DFT results

We ran HSE06 on ZrTiPd₂Sn₂ [P4̄m2, #115] (at 4 GPa) and found that its calculated band gap is 0.78 eV.
When RbKTiCl₆ [F4̄3m, #216] (+1% uniaxial strain along [001]) is calculated with PBE, the calculated band gap is 2.11 eV.
When CsCrP2Se7 [C2] (at 2 GPa) is calculated with HSEsol, the calculated band gap is 1.93 eV.
When MgZnO2 [R3m] (at 8 GPa) is calculated with HSE06@PBE, the calculated band gap is 3.65 eV. Measurements on Mg0.5Zn0.5O (alloy) find a band gap of 4.5 eV (film, metastable solid solution).
We ran HSE06@PBE on Cd₂HfZrO₆ [R3, #146] and found that its calculated band gap is 3.83 eV.
When a freestanding sheet of SnTiS₂Se₂ is calculated with RPBE, the calculated band gap is 0.00 eV.
We ran GW (G0W0@PBE) on Li3Bi [P63/mmc] (+2.4% uniaxial strain along [11-20]) and found that its calculated band gap is 0.78 eV. In the lab, unstrained Li3Bi (Fm-3m) shows a band gap of 0.7 eV (thermal gap).
When HfZrCN [P4/mmm, #123] is calculated with revTPSS, the calculated band gap is 0.00 eV.
When Ga7AlSb8 [Pmm2] is calculated with HSE06@PBE, the calculated band gap is 0.79 eV.
When Sn₂ZnO₃ [Cmm2, #35] is calculated with LDA, the calculated band gap is 0.51 eV.
When monoclinic HfO₂ is calculated with PW91, the calculated band gap is 4.10 eV. When it is measured, the band gap is 5.7 eV (monoclinic).
When Sn3Si4Ge7 [R3m] is calculated with LDA, the calculated band gap is 0.00 eV.
When ScNbO₄ [Cmmm, #65] (+6.75% shear strain between [001] and [100]) is calculated with PBE, the calculated band gap is 2.08 eV. When unstrained ScNbO4 (monoclinic wolframite-type, P2/c) is measured, the band gap is 4.8 eV (powder, UV-vis diffuse reflectance).
When WZ AlAs is calculated with GW (G0W0@PBE), the calculated band gap is 2.31 eV. As measured, AlAs (F-43m) has a band gap of 2.16 eV (298 K).
We ran LDA (VWN) on Mo2S3Se [P-3m1] and found that its calculated band gap is 0.34 eV. When Mo2S3Se (alloy, P63/mmc) is measured, the optical gap is 1.79 eV (1 layer, photoluminescence).
We ran GW (G0W0@PBE) on ScYAl2N4 [Pm] and found that its calculated band gap is 3.22 eV.
We ran PBEsol on IrCoSi₄ [R3̄m, #166] (at 2 GPa) and found that its calculated band gap is 0.00 eV.
We ran r2SCAN on B4 MgS and found that its calculated band gap is 4.16 eV.
We ran PBE+D3(BJ) on WMo₃S₈ [Imm2, #44] and found that its calculated band gap is 0.77 eV.
When GaAl₂As₃ [Cm, #8] (Cm order with 44% unlike pairs) is calculated with HSE06@PBE, the calculated band gap is 1.95 eV.
When thortveitite-type In₂Si₂O₇ (+2.4% uniaxial strain along [100], other dimensions held) is calculated with HSE06@PBE, the calculated band gap is 4.50 eV.
When Nb2O5 [Pmmn] (+1% uniaxial strain along [001]) is calculated with PBE, the calculated band gap is 2.26 eV. When Nb2O5 (phase not stated) is measured, the band gap is 3.4 eV (n-type).
We ran PBE on La2CoNi [R3m] (at 2 GPa) and found that its calculated band gap is 0.00 eV.
We ran LDA on WMoCo₂ [Cmmm, #65] (on the lattice of TaMoCo2) and found that its calculated band gap is 0.00 eV.
When rhombohedral perovskite KNbO₃ is calculated with r2SCAN, the calculated band gap is 2.41 eV.
We ran PBE+D3 on Ga₂AlBN₄ [Pm, #6] and found that its calculated band gap is 2.95 eV.
We ran HSE06 on Cd₄SSe₂Te [P3m1, #156] (+1% biaxial strain in the (0001) plane) and found that its calculated band gap is 0.73 eV.
We ran HSEsol on GeO [P4/nmm, #129] and found that its calculated band gap is 1.42 eV.
When Tl₃AsS₃ [R3m, #160] (+1% biaxial strain in the (11-20) plane) is calculated with rSCAN, the calculated band gap is 1.05 eV.
When Hf₃ZrO₈ [Pmm2, #25] (-0.8% biaxial strain in the (001) plane) is calculated with PBEsol, the calculated band gap is 4.35 eV.
We ran LDA on PbAs₂S₄ [Pnma, #62] (at 1.5 GPa) and found that its calculated band gap is 0.60 eV.
When Cd₂ZnSe₃ [P3m1, #156] (-1.5% biaxial strain in the (11-20) plane) is calculated with PBE, the calculated band gap is 0.67 eV. In the lab, unstrained Cd2ZnSe3 (alloy, P63mc) shows a band gap of 1.99 eV (295 K, photoluminescence).